When SnCdAgMg [F4̄3m] is calculated with PET-OMAD-S (machine-learned potential), the volume is 20.9 Å³/atom.
When PbGe₉ [Imm2] (under uniaxial strain of -1.5% in the [100] direction) is calculated with PBE, the lattice constant a is 4.092 Å, the lattice constant b is 20.88 Å, the lattice constant c is 5.950 Å, the density is 5.625 g/cm³, the mean distance to the nearest neighbour is 2.522 Å and the shortest distance from Pb to its first shell of neighbours is 2.702 Å.
When InGaO3 [R32] is calculated with PET-MAD-S 1.6 (machine-learned potential), the volume is 11.1 Å³/atom. In the lab, InGaO3 (P63/mmc) shows a volume of 11.42 Å³/atom (diffraction).
We ran PBE on HfTi2MoO8 [Cmmm] (remark: doubtful: it includes the strain energy of another functional's geometry) and found that its formation energy is -2.87 eV/atom.
When LiH2N [P42/ncm] is calculated with PBE+D3(BJ), the calculated smallest direct gap is 3.522 eV.
When PtLi₂H₄ [I4/mmm] is calculated with PBEsol, the volume is 9.2 Å³/atom.
When TiSiO₄ [Cmmm] (ε_biax = +1% in the (001) plane) is calculated with HSE06, the calculated smallest direct gap is 2.600 eV.
When CdNiY₂Mg [Cmmm] is calculated with PBEsol, the formation energy is -0.35 eV/atom.
We ran LDA on MnMgTe₂ [P4̄m2] and found that its volume is 30.0 Å³/atom.
When a two-dimensional crystal of MoWSe₄ is calculated with HSE06@PBE, the electron affinity is 3.28 eV.
When Lu₂O₂S [P3̄m1] is calculated with PBEsol (remark: without LO-TO splitting), the highest zone-center phonon is 479 cm-1.
We ran PBE0@PBE on TaSr₃LiO₆ [R3̄c] and found that its calculated smallest direct gap is 6.328 eV.
We ran PBEsol on Ni₄SiGe₃ [Pm] and found that its formation energy is -0.42 eV/atom.
We ran PBEsol on wurtzite LiCl and found that its density is 1.748 g/cm³, its mean distance to the nearest neighbour is 2.355 Å, its lattice constant a is 3.883 Å, its lattice constant c is 6.169 Å and its mean distance from the Cl site to its 4 nearest neighbours is 2.357 Å. As measured, LiCl (Fm-3m) has a density of 2.068 g/cm³ (single crystal, 295 K). As measured, LiCl (P63mc) has a = 3.852, c = 6.118 Å (film, 223 K, powder X-ray diffraction).
When 3C-SiC [F-43m] (+1.5% uniaxial strain along [110], other dimensions held) is calculated with PBEsol (remark: doubtful: the result may have an error that comes from the set-up or the analysis), the electron effective mass is 0.29 m_e. When unstrained SiC (zincblende, F-43m) is measured, the electron mass is 0.31 m_e.
When Co₂Mn₃O₅ [R3̄m] (ε_biax = -0.75% in the (112̄0) plane) is calculated with PBE, the lattice constant c is 35.85 Å, the density is 5.960 g/cm³, the mean distance to the nearest neighbour is 2.134 Å, the shortest distance from Mn to its first shell of neighbours is 2.109 Å, the longest distance from Mn to its first shell of neighbours is 2.244 Å and the strain normal to the (11-20) plane is 1.274 %.
When fcc Sc is calculated with revPBE, the density of states within about 0.2 eV of the Fermi level is 2.064 states/eV per atom and the mean Fermi velocity is 2.532 10⁵ m/s.
When CuAgCl2 [P4/mmm] is calculated with MACE-MPA-0+D3(BJ) (machine-learned potential), the elastic constant C44 is 9.19 GPa, the Poisson's ratio (Hill average) is 0.433, the longitudinal speed of sound in a polycrystal is 3.505 km/s, the transverse speed of sound in a polycrystal is 1.206 km/s and the elastic Debye temperature is 153.2 K.
When MoW₄V₃Zr₂ [Cmm2] is calculated with MACE-MPA-0 (machine-learned potential), the volume is 16.4 Å³/atom.
We ran PBE on pre-perovskite TiPbO₃ [I4/m] (ε_biax = -0.75% in the (110) plane) and found that its electron effective mass is 1.13 m_e.
When SnPbAs₂ [R3m] is calculated with PBE+D3(BJ), the volume is 33.6 Å³/atom.
We ran LDA on a two-dimensional crystal of ReMoSe₃S (+2.4% uniaxial strain along the shortest lattice vector, other dimensions fixed) and found that its work function is 4.42 eV.
When WNb₃O₈ [P2/m] (ε_biax = -2% in the (001) plane) is calculated with r2SCAN, the density of states within about 0.4 eV of the Fermi level is 0.388 states/eV per atom, the energy relative to the unstrained cell is 8.834 meV/atom and the mean in-plane stress, positive in tension is -6.068 GPa.
When MnB₂ [P6/mmm] (+4.5% shear, axes [112̄0] and [0001]) is calculated with PBE (remark: not the ground state), the mean distance to the nearest neighbour is 1.888 Å, the shortest distance from B to its first shell of neighbours is 1.723 Å and the longest distance from B to its first shell of neighbours is 1.724 Å.